- PbSrZr₂O₆ (I4̄2m): r2SCAN (remark: doubtful) mean electron mass 0.51 electron masses
- VMoSe2Te2, sheet, on the lattice of WMoSe2Te2: PBE mean distance to the nearest neighbour 2.578 Å, height between the outermost atoms 3.747 Å, mean distance from the V site to its 6 nearest neighbours 2.608 Å
- beta-LiAsSe₂: HSE06 theoretical smallest direct gap 0.888 eV [measured: band gap 1.11 eV (powder)]
- HfTiS₄ (P3̄m1), -2% isotropic strain within the (0001) plane: LDA energy relative to the unstrained cell 9.082 meV/atom, mean in-plane stress, positive in tension -3.584 GPa
- InAlSb2 (R3m), +2.25% shear strain between [1-100] and [0001]: PET-OMat-S (machine-learned potential) lowest optical phonon at the zone centre (negative if imaginary) 35.68 cm⁻¹
- Fe₄CoPtNi₄ (Pm), +3% isotropic strain within the (001) plane: PBE (remark: doubtful) energy relative to the unstrained cell 23.01 meV/atom
- C15 LaPt₂ (Fd3̄m): PBE volume 20.3 Å³ per atom [measured: volume 19.58 Å³/atom (diffraction)]
- SnPtS3Se (P3m1), -2.4% biaxial strain in the (0001) plane: PBE+D3(BJ) volume 20.7 Å³ per atom
- MnVN₂ (R3̄m), -3% [112̄0] uniaxial strain: PBE net moment 0.81 μB per atom
- InAl3Sb2As2 (Amm2), on the lattice of GaAl3Sb2As2: r²SCAN+D3(BJ) bulk modulus 78 GPa
- NbW₃S₂Se₆ (P3m1), +1.2% isotropic strain within the (0001) plane: r²SCAN+D3(BJ) strain normal to the (0001) plane -0.474 %
- Ba2MnZn2F10 (C2/m): PBE+U volume 14.7 Å³ per atom